First-principles data

wurtzite GaAs
functional: DFT (LDA)
remark: without LO-TO splitting
ω_max(Γ): 274 cm-1
measured: GaAs (P63mc): highest zone-centre phonon 267 cm⁻¹ (nanostructure, Raman scattering at room temperature)